Computed values

[r2SCAN] monoclinic AlInN₂ (#8), +1.5% (001) biaxial strain: harmonic mean of the directional hole effective masses = 0.444 m₀
[MACE-MPA-0+D3(BJ) (machine-learned potential)] hexagonal SnSiO₄ (#186): formation energy per atom = -2.11 eV per atom
[PBE] hexagonal HfCo₆Si₂Ge₄ (#187) (remark: doubtful: it includes the strain energy of another functional's geometry): formation energy per atom = -0.32 eV per atom
[rSCAN] hexagonal CuSi₃ (#187): calculated E_gap = 0.00 eV
[r2SCAN] trigonal AlInGa₂O₆ (#164) (remark: without LO-TO splitting): highest-frequency Γ mode without LO–TO splitting = 704 cm^-1
[PBEsol] rhombohedral SnTe (#166), constrained to the GeTe lattice: mean distance to the closest neighbouring atom = 2.964 Å, average of the 6 shortest interatomic distances from the Sn site = 2.964 Å
[PBEsol] trigonal HfSiC₂ (#156): harmonic mean of the directional hole effective masses = 0.487 m₀
[r2SCAN] stannite-type Cu₂HgSnSe₄, uniaxial strain ∥ [001]: +1.5%: V/N = 24.8 A^3/atom; vs expt.: unstrained Cu2HgSnSe4 (I-42m): volume = 24.25 Å³/atom (diffraction)
[LDA] tetragonal CdZnS₂ (#115): elastic stiffness constant C33 = 101.9 GPa, elastic stiffness constant C44 = 36.92 GPa, Poisson's ratio (Hill) = 0.347, polycrystalline longitudinal sound velocity = 4.840 km s⁻¹, transverse wave speed cT in a polycrystalline solid = 2.340 km s⁻¹, Debye temperature ΘD from the average sound velocity = 284.0 K
[LDA] WZ InAs: V/N = 27.6 A^3/atom; vs expt.: InAs (F-43m): volume = 27.79 Å³/atom (diffraction)
[PBEsol] monoclinic YPd₃N₂I₂ (#9): formation energy per atom = -0.26 eV per atom
[PBEsol] rhombohedral MnS (#166): length of lattice vector a = 3.573 Å, c = 8.652 Å, density ρ = 4.530 g/cm³, mean distance to the closest neighbouring atom = 2.517 Å, shortest center-to-vertex distance in the S coordination polyhedron = 2.517 Å, longest S bond length in the first coordination shell = 2.517 Å; vs expt.: MnS (Fm-3m): density = 3990 kg/m³, or 3.99 g/cm³ (298 K)
[PBE+D3(BJ)] MoReS3Se (P3m1), +3.6% biaxial strain in the (0001) plane: magnetic moment = 0.05 μB per atom
[PBE] PdPb2 (I4/mcm): V/N = 24.2 A^3/atom; vs expt.: volume = 22.95 Å³/atom (diffraction)
[MACE-MPA-0 (machine-learned potential)] cubic Pb₂HfZrO₆ (#225) (remark: without LO-TO splitting): highest-frequency Γ mode without LO–TO splitting = 800 cm^-1
[vdW-DF] triclinic NaMnO₂ (#2), uniaxial strain ∥ [001]: +1% (remark: doubtful: it includes the strain energy of another functional's geometry): strain-induced change in total energy = -0.457 meV per atom
[MS2] cubic Pb₂ZnReO₆ (#225): magnetic moment = 0.08 μB per atom
[PBEsol] rhombohedral ScGaN₂ (#166): Hill shear modulus = 103.9 GPa, polycrystalline Young's modulus (Hill) = 269.2 GPa, elastic stiffness constant C11 = 426.8 GPa, elastic stiffness constant C12 = 138.2 GPa, elastic stiffness constant C13 = 103.7 GPa
[r2SCAN] Te (Pm-3m): length of lattice vector a = 3.187 Å, density ρ = 6.548 g/cm³, mean distance to the closest neighbouring atom = 3.187 Å; vs expt.: Te (hexagonal (trigonal symmetry), P3121): density = 6.24 g/cm³ (298 K)
[PBE] rhombohedral Li₂MgMnPd₄ (#166), -2.4% (0001) biaxial strain: electronic DOS in a window of about ±0.2 eV centered on the Fermi energy = 0.235 states/eV per atom, near-EF spin polarization = -3.94 %, maximum local spin moment = 3.985 μ_B
[PBEsol] cubic Ti₂Ni (#227), at a pressure of 4.5 GPa (remark: doubtful: the average over energy may be far from the value at the Fermi level itself, and can even change the other way): electronic DOS in a window of about ±0.4 eV centered on the Fermi energy = 1.437 states/eV per atom
[GFN1-xTB (tight binding)] WMoS2Se2 (Pm), -3% biaxial strain in the (001) plane (remark: doubtful: it relaxed to a cell whose proportions differ from the given one's by over 8%): conduction-band effective mass = 0.63 m₀
[PET-OMat-S (machine-learned potential)] tetragonal NbFeN₂ (#115): Hill shear modulus = 24.17 GPa, polycrystalline Young's modulus (Hill) = 66.49 GPa, elastic stiffness constant C11 = 131.6 GPa, elastic stiffness constant C12 = 37.95 GPa, elastic stiffness constant C13 = 81.45 GPa, elastic stiffness constant C33 = 176.9 GPa
[PBE] Ga4AsSb3 (Amm2), +0.5% uniaxial strain along [010]: strain-induced change in total energy = 0.179 meV per atom, uniaxial stress (+ tensile, − compressive) = 0.399 GPa
[PBEsol+D3(BJ)] Sn2ZnO3 (C2/m), +3% biaxial strain in the (001) plane: calculated E_gap = 1.30 eV
[GW (G₀W₀@PBE)] monoclinic InZnSiN₃ (#9): calculated E_gap = 2.65 eV
[LDA] monoclinic Mn₂Fe₅PtB₄ (#6): average of the 15 shortest interatomic distances from the Pt site = 2.515 Å
[r2SCAN] LaPd2As2 (I4/mmm), +1.5% biaxial strain in the (001) plane: strain component in the direction normal to (001) = -1.784 %
[PBE] Ga6AlN7 (C2/m) (remark: doubtful): harmonic mean of the directional hole effective masses = 0.731 m₀
[PBE] trigonal GaAlAsSb (#156), uniaxial strain ∥ [0001]: -0.8%: V/N = 26.5 A^3/atom
[r2SCAN] SrC2N2Te2 (C2/c) (remark: doubtful): conduction-band effective mass = 1.05 m₀
[vdW-DF2] monoclinic Hf₃GeO₈ (#12): harmonic mean of the directional hole effective masses = 1.994 m₀